DFT results

Compound & Symmetry & Case & Functional & Remark & Highest Γ-point phonon frequency [cm^-1] & measured \\
\hline
NiMo3Se8 & R-3 & - & DFT (PBEsol) & without LO-TO splitting & 238 & - \\
SrCa$_3$S$_4$ & P4/mmm & -1.5% uniaxial strain along [110] & r2SCAN+D3(BJ) & without LO-TO splitting & 294 & - \\
SrPt$_5$ & P6/mmm & - & PET-OMat-S (machine-learned potential) & without LO-TO splitting & 199 & - \\
TaNbPt$_2$S$_6$Se$_2$ & Cm & - & rVV10 & without LO-TO splitting & 386 & - \\
Mg$_2$NiPd & Fm-3m & - & DFT (r2SCAN) & without LO-TO splitting & 310 & - \\
RbVTe3 & C2221 & on the lattice of CsVTe3 & MACE-MPA-0 (machine-learned potential) & doubtful: it relaxed to a cell whose proportions differ from the given one's by over 8%; without LO-TO splitting & 238 & - \\
ScGa$_2$Al$_3$ & P-4m2 & - & DFT (r2SCAN) & without LO-TO splitting & 330 & - \\
BN & F-43m & +3.6% uniaxial strain along [001] & hybrid DFT (HSE06) & without LO-TO splitting & 1057 & unstrained BN (F-43m): highest zone-centre phonon 1054 cm⁻¹ \\
PdCu$_2$ & C2/m & at 8 GPa & EAM (force field) & without LO-TO splitting & 277 & - \\
Na$_2$In$_2$SiGe$_3$O$_{12}$ & P1 & - & SevenNet-0 (machine-learned potential) & without LO-TO splitting & 956 & - \\
In2GeSTe2 & P3m1 & - & DFT (LDA) & without LO-TO splitting & 179 & - \\
PtTe2 & P-3m1 & -1% uniaxial strain along [11-20] & hybrid DFT (HSE06) & without LO-TO splitting & 178 & - \\
InZn$_5$ & P4/mmm & - & PET-OMAD-S (machine-learned potential) & without LO-TO splitting & 171 & - \\
Sc$_2$ZnPd & Fm-3m & - & DFT (r2SCAN) & without LO-TO splitting & 231 & - \\
NbRu$_3$ & Pm-3m & on the lattice of NbNi3 & DFT (r2SCAN) & without LO-TO splitting & 318 & - \\
Sc$_2$Br$_4$ICl & Cm & - & r2SCAN+D3(BJ) & without LO-TO splitting & 310 & - \\
Cd₃AsClI₂ & Pm, No. 6 & same cell size and shape as Cd₃SbClI₂ & DFT (r2SCAN) & without LO-TO splitting & 210 & - \\
CaSiSeO$_6$ & P312 & - & HISS+SOC & without LO-TO splitting & 842 & - \\
CoSi$_2$ (cobalt disilicide) & I4/mcm & - & DFT (PBEsol) & without LO-TO splitting & 435 & - \\
GaAl$_2$N$_3$ & P6$_3$mc & at 4 GPa & DFT (r2SCAN) & without LO-TO splitting & 884 & - \\
Cd$_4$SSe$_3$ & Pm & -0.8% biaxial strain in the (001) plane & DFT (r2SCAN) & without LO-TO splitting & 265 & - \\
TiGeO$_4$ & P-42$_1$m & - & DFT (PBEsol) & without LO-TO splitting & 800 & - \\
SrSnO$_3$ (strontium stannate) & Imma & +0.75% shear strain between [010] and [100] & DFT (r2SCAN) & without LO-TO splitting & 764 & - \\
ScPtBi & F-43m & - & DFT (LDA) & without LO-TO splitting & 207 & - \\
Al$_3$Ga$_2$PAs$_4$ & Imm2 & at 0.5 GPa & PET-OMAD-S (machine-learned potential) & without LO-TO splitting & 416 & - \\
Ta$_5$TiN$_6$ & Imm2 & - & DFT (PBEsol) & without LO-TO splitting & 715 & - \\
HgRhNiIn & F-43m & - & hybrid DFT (HSE06) & without LO-TO splitting & 177 & - \\
wurtzite InN & P63mc & -2.4% uniaxial strain along [11-20] & DFT (r2SCAN) & without LO-TO splitting & 581 & InN (F-43m): highest zone-centre phonon 457 cm⁻¹ (film, Raman scattering) \\
ScCuTe2 & P-421m & - & DFT (r2SCAN) & without LO-TO splitting & 236 & - \\
Cu$_2$GaAlS$_3$Se & P1 & on the lattice of Cu2InAlS3Se & DFT (PBEsol) & without LO-TO splitting & 389 & - \\
HfTiMoZn & F-43m & - & hybrid DFT (HSE06) & without LO-TO splitting & 219 & - \\
1T-hafnium diselenide & P-3m1 & -1.6% uniaxial strain along [11-20] & PET-OMAD-S+D3(BJ) (machine-learned potential) & without LO-TO splitting & 227 & - \\